First-principles data

| Compound | Symmetry | Case | Functional | Remark | Result | observed |
|---|---|---|---|---|---|---|
| LiMg<sub>7</sub> | P-6m2 | neutral Mg-on-Li antisite defect (MgLi), in-plane strain: +0.5% biaxial, plane: (0001), cell size: 48 atoms, μ_Li at the Li-rich limit | PET-OMat-S (machine-learned potential) | - | formation energy E<sub>f</sub> 0.08 eV | - |
| LiGaGe | P6<sub>3</sub>mc | (11-20) slab, 8.4 Å thick film | LDA | doubtful | average DOS within approximately ±0.2 eV of the Fermi level 0.095 states/eV per atom | - |
| Ga<sub>2</sub>AlAs<sub>3</sub> | P3m1 | (11-20) slab, 10.2 Å thick film | HSE06 | - | calculated direct gap E<sub>g</sub>,dir 1.849 eV | - |
| ordered Ag<sub>2</sub>Se<sub>0.5</sub>Te<sub>0.5</sub> | Pc | (010) slab, 8.7 Å thick film | r²SCAN | - | average nearest-neighbor distance 2.642 angstrom; slab thickness between the outermost nuclei 8.581 angstrom; shortest nearest-neighbor distance 2.501 angstrom | - |
| Rb4MoS4 | P-43m | - | PBE | - | heat of formation -0.87 eV per atom | - |
| YSc<sub>3</sub>InN<sub>5</sub> | I4mm | - | PBE | - | calculated energy gap between occupied and unoccupied states 0.159 eV | - |
| dicalcium cuprate | Immm | (001) slab, 12.0 Å thick film | optB88-vdW | - | γ<sub>surf</sub> 1.09 J/m2 | - |
| ScSbSe<sub>2</sub>Te | R3m | sheet, thickness of 2 layers | PBE+D3(BJ) | - | cleaving energy 0.57 J/m2 | - |
| ordered Ge<sub>1.5</sub>Sn<sub>1.5</sub>N<sub>4</sub> | Pm | - | PET-MAD-S 1.6 (machine-learned potential) | - | incompressibility 138 GPa | - |
| IrO2 | P42/mnm | (001) surface, 4.7 Å film | LDA | - | γ<sub>surf</sub> 3.50 J/m2 | - |
| ordered Mg<sub>0.5</sub>Zn<sub>0.5</sub>O | Pmmn | (010) slab, 4.2 Å thick film | PBEsol | - | ionization potential (IP) 5.26 eV | - |
| niobium carbide | F-43m | (110) slab, 6.8 Å thick film | r²SCAN | - | average DOS within approximately ±0.2 eV of the Fermi level 0.227 states/eV per atom | - |
| Li<sub>4</sub>SiGe<sub>3</sub>O<sub>10</sub> | P1 | - | rigid-ion Morse (force field) | - | V/N 12.8 Å^3/atom | - |
| strontium titanate | P4/mmm | N substitutional on O (NO) (site 2 of 2), +1% equibiaxial strain parallel to (001), N doping level 5.56% | PBEsol | - | a 3.935 angstrom; length of lattice vector c 3.891 angstrom; average nearest-neighbor distance at the 2-coordinate dopant site 1.945 angstrom; per-atom volume change ΔV/V<sub>0</sub> 0.589 % | - |
| In6Al | - | (100) film, about 12 Å thick, with Sn for the outermost In | PBE | - | work function φ 3.96 eV | - |
| In | - | (111) film, about 8 Å thick, with Au for the outermost In | LDA+SOC | doubtful | average DOS within approximately ±0.2 eV of the Fermi level 0.465 states/eV per atom | - |
| Sn<sub>2</sub>Ge<sub>3</sub>SeTe<sub>4</sub> | Cm | (010) slab, 6.3 Å thick film | HSE06 | doubtful: the k-mesh, or the interpolation on it, may be too coarse | calculated bandgap 0.72 eV | - |
| TiSiC<sub>2</sub> | R3m | (11-20) slab, 9.6 Å thick film | HSE03 | - | ionization potential (IP) 4.54 eV | - |
| ordered TiSi<sub>0.5</sub>Ge<sub>0.5</sub> | P2/m | Ga substitutional on Ge (GaGe), +1.5% biaxial strain in the (001) plane (indexed on the ordered cell), 1 in 6 | PBEsol | - | substitution energy 0.00 eV | - |
| GaB<sub>2</sub>Al<sub>3</sub>As<sub>6</sub> | P31m | - | PBEsol | - | V/N 19.5 Å^3/atom | - |
| InGaAsSb | R3m | (11-20) slab, 8.6 Å thick film | PW91 | - | conduction band minimum below the vacuum level 3.99 eV | - |
| Ge3SSeTe (0 1 0) | Cm | 6.0 Å film | HSE06@PBE | - | calculated direct gap E<sub>g</sub>,dir 1.279 eV | - |
| MgCd<sub>2</sub>PAs | P3m1 | (11-20) slab, 4.2 Å thick film | PBEsol | - | average nearest-neighbor distance 2.597 angstrom; slab thickness between the outermost nuclei 2.908 angstrom; shortest nearest-neighbor distance 2.550 angstrom | - |
| beta-TaNO | P21/c | - | SCAN | - | calculated width of the largest electronic gap close to E<sub>F</sub> 2.256 eV; calculated energy gap between occupied and unoccupied states 2.256 eV | band gap = 2.5 eV |
| TaNb<sub>2</sub>N<sub>3</sub> | Cm | (010) slab, 5.9 Å thick film | PBEsol | - | work function φ 4.18 eV | - |
| Bi6Te6Se2S | - | sheet | PBEsol | - | calculated bandgap 0.83 eV | - |
| In<sub>4</sub>Te<sub>2</sub>SeS | - | sheet | PBEsol | doubtful: it includes the strain energy of another functional's geometry | heat of formation -0.36 eV per atom | - |
| hexagonal niobium disilicide | - | (0001) slab, 6.6 Å thick film | PBE | - | work function φ 4.15 eV | NbSi2 (P6222): work function = 4.18 eV (298 K) |
| matlockite-type PbFI | - | sheet, 1 layer thick | HSE06@PBE | - | calculated direct gap E<sub>g</sub>,dir 3.618 eV | - |
| rutile-type silica | - | (110) slab, 8.9 Å thick film | PBE | - | calculated direct gap E<sub>g</sub>,dir 3.433 eV | bulk SiO2 (P42/mnm): optical gap = 8.75 eV (single crystal, 290 K, optical absorption threshold) |
| Sn<sub>2</sub>GeSeTe<sub>2</sub> | P3m1 | - | PBEsol | - | V/N 27.9 Å^3/atom | - |
| zinc-blende aluminum antimonide | - | (110) slab, 17.6 Å thick film | HSE06@PBE | - | calculated direct gap E<sub>g</sub>,dir 1.868 eV | bulk AlSb (F-43m): smallest direct gap = 2.3 eV (300 K) |